Simulation summary

triclinic Zn3HgW2O8 (space group P1, no. 1), -1.2% uniaxial strain along [001] by PBEsol -> volume 14 Å³/atom
cubic Ba4O3F (space group Pm-3m, no. 221) by PBEsol (remark: without LO-TO splitting) -> highest Γ-point phonon frequency 229 cm^-1
tetragonal AlBAs2 (space group P-4m2, no. 115), +1.6% uniaxial strain along [001], other dimensions held by PBEsol -> computed band-gap energy 0.5 eV
tetragonal CaSn2S3 (space group I4/mmm, no. 139) by vdW-DF3-opt2 -> lowest Γ-point phonon frequency excluding acoustic modes (imaginary reported as negative) 33.98 cm^-1
zinc-blende BeS (space group F-43m), -0.5% biaxial strain in the (111) plane by PBEsol -> energy relative to the unstrained structure 0.544 meV/atom, direction-averaged in-plane stress σ_ip (positive for tension) -1.180 GPa
orthorhombic LaPt2ZnAg (space group F222, no. 22) by HSE12 -> computed band-gap energy 0.0 eV
B2 iron monosilicide, -2% biaxial strain in the (110) plane by CHGNet 0.3.0 (machine-learned potential) -> volume 10 Å³/atom
α-trisilicon tetranitride by r²SCAN+SOC -> ΔH_f -1.3 eV/atom; vs expt.: formation enthalpy = -828.9 kJ/mol (α)
tetragonal LaCd2HgSi (space group I4mm, no. 107) by HSE06 -> DOS within ~0.2 eV of E_F 0.210 states/eV per atom
trigonal CaLi2As2 (space group P-3m1, no. 164) by BEEF-vdW -> DOS within ~0.2 eV of E_F 0.662 states/eV per atom
SnPbGe4S2Te4 (space group Cm), -1.5% biaxial strain in the (001) plane by PBEsol -> energy relative to the unstrained structure 2.443 meV/atom, direction-averaged in-plane stress σ_ip (positive for tension) -1.006 GPa
AgPS (space group Pnma), at 4.5 GPa by PBEsol -> volume 19 Å³/atom
Cd2HgMgS4 (space group Pmm2) by PBEsol -> computed band-gap energy 0.9 eV
trigonal TeAsI (space group P3m1, no. 156) by vdW-DF3-opt1 -> computed band-gap energy 1.0 eV
monoclinic In2Sb (space group C2/m, no. 12) by PBEsol -> mean distance d_avg of the 12 nearest atoms from the Sb site 3.374 Å
rhombohedral perovskite lanthanum aluminium oxide, -1.5% biaxial strain in the (0001) plane by HSE06 -> computed min. direct gap 5.210 eV; vs expt.: unstrained LaAlO3 (R-3c): band gap = 5.6 eV (single crystal, optical measurement)
NaInTe2 (space group I-42d) by r²SCAN+D3(BJ) (remark: doubtful: it includes the strain energy of another functional's geometry) -> ΔH_f -0.7 eV/atom
triclinic BeInAlTeSe3 (space group P1, no. 1) by r2SCAN -> static dielectric constant ε_0 10
rhombohedral Pd2PtTe3Se3 (space group R3, no. 146) by MACE-MPA-0 (machine-learned potential) -> Hill shear modulus 20.47 GPa, isotropic Young's modulus in the Voigt–Reuss–Hill (VRH) scheme 54.32 GPa, maximum zone-centre vibrational frequency of the computational cell 171.5 cm^-1, alloy formation enthalpy from the P3m1 parent compounds PdTeSe and PtTeSe -1.299 meV/atom, Poisson's ratio (Hill) 0.327, aggregate compressional wave velocity V_P 3.129 km s⁻¹
trigonal Hf2TiS6 (space group P-3m1, no. 164), -1% biaxial strain in the (0001) plane by HSE06+D3 -> volume 21 Å³/atom
monoclinic GeSn2Se6 (space group C2/m, no. 12) by rVV10 -> lowest Γ-point phonon frequency excluding acoustic modes (imaginary reported as negative) 32.07 cm^-1
GeSc2STe3 (space group R3m) by r²SCAN+rVV10 (remark: without LO-TO splitting) -> highest Γ-point phonon frequency 288 cm^-1
tetragonal B2NP (space group P-4m2, no. 115), at 4 GPa by PBEsol -> volume 8 Å³/atom
rhombohedral BaPdHgGa (space group R3m, no. 160) by r2SCAN -> lowest Γ-point phonon frequency excluding acoustic modes (imaginary reported as negative) 64.82 cm^-1
Pd5In (space group P-62m) by PBEsol -> DOS within ~0.2 eV of E_F 0.814 states/eV per atom, Hill shear modulus 54.19 GPa, isotropic Young's modulus in the Voigt–Reuss–Hill (VRH) scheme 147.9 GPa, second-order elastic constant C11 266.4 GPa, second-order elastic constant C12 155.1 GPa, second-order elastic constant C13 129.9 GPa
hexagonal La2CSe (space group P6_3/mmc, no. 194) by PBEsol (remark: without LO-TO splitting) -> highest Γ-point phonon frequency 439 cm^-1
CsKZnSiTe4 (space group I222) by N12 -> one-third of the trace of the high-frequency dielectric tensor 6.215, zero-frequency electronic refractive index (directional average) 2.493
Sr2CaPd3Si6 (space group C2/m) by r2SCAN (remark: doubtful: it relaxed to a cell whose proportions differ from the given one's by over 8%) -> DOS within ~0.4 eV of E_F 0.258 states/eV per atom
pyrochlore lutetium hafnate by HSE06 (remark: doubtful: it includes the strain energy of another functional's geometry) -> ΔH_f -3.6 eV/atom
B1 radium selenide by r2SCAN -> volume 40 Å³/atom
tetragonal Zr4TiZn (space group P4/mmm, no. 123) by r2SCAN -> ΔH_f -0.1 eV/atom
rhombohedral CdNiC2O6 (space group R-3, no. 148), +1% biaxial strain in the (0001) plane by PBEsol -> maximum spin magnetic moment on a single atom 1.599 Bohr magnetons, energy relative to the unstrained structure 1.450 meV/atom, direction-averaged in-plane stress σ_ip (positive for tension) 2.316 GPa